Pb2CaTe3 (Immm, No. 71) by PBEsol (remark: doubtful: it relaxed to a cell whose proportions differ from the given one's by over 8%) → static dielectric constant ε_0 55
nitrogen dioxide (P-1, No. 2), P = 8 GPa by HSE06+D3 → longest O–neighbour distance in the first coordination sphere 1.186 Å, relative volume variation -26.32 %
BaCaAg2AsP (C2/m) by PET-MAD-S 1.6 (machine-learned potential) → cell volume per atom 24 Å3/atom
CdHg2Zn3Te6 (Pmm2) by Stillinger-Weber (force field) (remark: without LO-TO splitting) → highest optical phonon frequency at Γ 268 cm^-1
Ca2PN3 (Cmc21, No. 36) by evGW@r2SCAN → calculated minimum direct energy gap 4.498 eV
Lu2SbTe (R3m, No. 160) by r2SCAN → in-plane ρ_0 × λ (⊥ c) 17.48 10⁻¹⁶ Ω m², ρ_0 × λ (∥ c) 67.42 10⁻¹⁶ Ω m²
CoNbTiSi2 (I-4m2, No. 119), P = 7.5 GPa by TM → net magnetization 0.4 Bohr magnetons per atom
PdRuHf2 (Fm-3m, No. 225) by PET-OMAD-S (machine-learned potential) → lowest zone-centre optic mode frequency (negative when imaginary) 104.6 cm^-1
In4CdP4Se (R3m, No. 160) by AM05 (remark: doubtful: it includes the strain energy of another functional's geometry) → formation enthalpy -0.3 eV atom⁻¹
Pt3Y2Si (R-3m, No. 166) by PET-OMat-S (machine-learned potential) → K_0 145 GPa
TiMoCu (P4/nmm) by LAK (remark: doubtful: it includes the strain energy of another functional's geometry) → formation enthalpy -0.1 eV atom⁻¹
RhRu3 (Pmm2, No. 25) by BLYP → calculated band gap E_g 0.0 eV
SnGe3S8 (P1) by PBEsol → static dielectric constant ε_0 10
molybdenum diarsenide (C2/m, No. 12) by r2SCAN (remark: without LO-TO splitting) → highest optical phonon frequency at Γ 303 cm^-1
HfAl2ZnN4 (I-42m, No. 121) by PBEsol → Voigt–Reuss–Hill shear modulus 72.75 GPa, VRH-averaged elastic modulus E 192.1 GPa, elastic modulus C11 225.9 GPa, elastic modulus C12 147.7 GPa, elastic modulus C13 148.8 GPa
B7N5P2 (I-4m2, No. 119), P = 5 GPa by CAM-B3LYP (remark: doubtful: the k-mesh, or the interpolation on it, may be too coarse) → calculated minimum direct energy gap 7.380 eV
BiIrZr (F-43m, No. 216) by LDA → electron band mass 0.12 m0
TiPtGa (P63/mmc) by HSE06 → cell volume per atom 15 Å3/atom
LiIrTe2 (P-3m1) by r2SCAN → orientationally averaged effective hole mass (harmonic average) 0.335 m0
NiPd2Ta (P4/mmm, No. 123), biaxially strained by -2.4% in the (001) plane by HSE03 → net magnetization 0.3 Bohr magnetons per atom
calcium tungstate (I41/a, No. 88), +2.25% shear, axes [001] and [110] by DD-r2SCANH → calculated minimum direct energy gap 7.024 eV
BiAl2CuSe2 (I-4m2, No. 119) by PBEsol → Voigt–Reuss–Hill shear modulus 24.88 GPa, VRH-averaged elastic modulus E 65.51 GPa, elastic modulus C11 102.6 GPa, elastic modulus C12 29.69 GPa, elastic modulus C13 48.28 GPa, elastic modulus C33 78.98 GPa
V3B4 (Immm, No. 71), uniaxial strain ε = +1% along [100] by AM05 → density of states N(E) averaged over approximately E_F ± 0.2 eV 0.412 states/eV per atom
germanium selenide (R-3m, No. 166) by LDA → cell volume per atom 22 Å3/atom [expt.: GeSe (Pnma): volume = 22.91 Å³/atom (diffraction)]
hexagonal diamond silicon (P63/mmc, No. 194), uniaxial strain ε = -0.5% along [0001] by modified Tersoff (force field) (remark: without LO-TO splitting) → highest optical phonon frequency at Γ 618 cm^-1 [expt.: unstrained Si (4-layer polytype, P63/mmc): highest zone-centre phonon = 516 cm⁻¹ (powder, Raman at room temperature)]
TiNbPd4 (Cmmm) by SOGGA → density of states N(E) averaged over approximately E_F ± 0.4 eV 0.539 states/eV per atom
Pd2PtSc (P4/mmm, No. 123), P = 15 GPa by PBEsol → lowest zone-centre optic mode frequency (negative when imaginary) 150.4 cm^-1
ZnMg2SSe2 (P3m1, No. 156), constrained to the Cd2ZnSSe2 lattice by HSE06 → calculated band gap E_g 2.7 eV
CuAg2W (Pmmm, No. 47) by r2SCAN+D3(BJ)-ATM → formation enthalpy 0.7 eV atom⁻¹
NiRhAl4 (I4/mmm, No. 139), constrained to the Mg4RhNi lattice by r2SCAN → density of states N(E) averaged over approximately E_F ± 0.2 eV 0.439 states/eV per atom, direction-averaged ω_p 5.531 eV, ω_p (basal plane) 6.135 eV, intraband plasma frequency ω_p (E ∥ c) 4.061 eV, directionally averaged resistivity–mean free path product 12.44 10⁻¹⁶ Ω m², in-plane ρ_0 × λ (⊥ c) 9.894 10⁻¹⁶ Ω m²
CrO (P42/mmc) by LDA+U (remark: not the ground state) → net magnetization 2.0 Bohr magnetons per atom
palladium tetrafluoride (Fdd2, No. 43), biaxially strained by +0.8% in the (001) plane by HSE06 → calculated minimum direct energy gap 2.968 eV